Computed values

With HSE06, we obtain for potassium monofluorocarbonate (KCO<sub>2</sub>F) [Cm] an E<sub>f</sub> of -1.90 eV per atom. With PBE, we obtain for Na<sub>3</sub>VOS<sub>3</sub> [Cmc2<sub>1</sub>] an E<sub>f</sub> of -1.39 eV per atom. Calculations on BaMnS3 [P63/mmc] with PBE yield an E<sub>f</sub> of -1.22 eV per atom. Calculations on Ce<sub>2</sub>PtIn<sub>8</sub> [P4/mmm] with PBE yield an E<sub>f</sub> of -0.45 eV per atom. With r2SCAN, we obtain for KLiSi<sub>2</sub>O<sub>5</sub> [P2<sub>1</sub>] an E<sub>f</sub> of -2.79 eV per atom. Calculations on TlPdSb<sub>2</sub>O<sub>8</sub> [Immm] with r2SCAN yield an E<sub>f</sub> of -1.11 eV per atom. With r2SCAN0, we obtain for RbYCl4 [P2/c] an E<sub>f</sub> of -2.57 eV per atom. Calculations on Cs<sub>2</sub>Ni<sub>2</sub>As<sub>2</sub>O<sub>3</sub>(AsO<sub>4</sub>)<sub>2</sub> [P3] with r2SCAN+U yield an E<sub>f</sub> of -1.55 eV per atom. Calculations on Li2ScCu2Al [P3m1] with PBE yield an E<sub>f</sub> of -0.25 eV per atom. With r2SCAN+U, we obtain for K<sub>2</sub>Ag<sub>4</sub>Cr<sub>3</sub>O<sub>12</sub> [C2/m] an E<sub>f</sub> of -1.42 eV per atom. Calculations on K4CoMo4O15 [P-3] with r2SCAN+U yield an E<sub>f</sub> of -2.07 eV per atom. With r2SCAN, we obtain for Ag6Al2Si2O9 [P1] an E<sub>f</sub> of -1.84 eV per atom. With r2SCAN+rVV10, we obtain for Co<sub>2</sub>TiO<sub>5</sub> [Cc] an E<sub>f</sub> of -2.06 eV per atom. With r2SCAN, we obtain for Y3Pt2Ga9 [Immm] an E<sub>f</sub> of -0.76 eV per atom. Calculations on diiodine tetroxide (IO<sub>2</sub>) [P2<sub>1</sub>/c] with r2SCAN+rVV10 yield an E<sub>f</sub> of -0.22 eV per atom. Calculations on LiNbO3 [Cmme] with r2SCAN yield an E<sub>f</sub> of -2.63 eV per atom. Experimentally, LiNbO3 (rhombohedral, R3c) has a formation enthalpy of -1342 kJ/mol (powder, 298 K, oxide melt solution calorimetry with thermochemical cycle).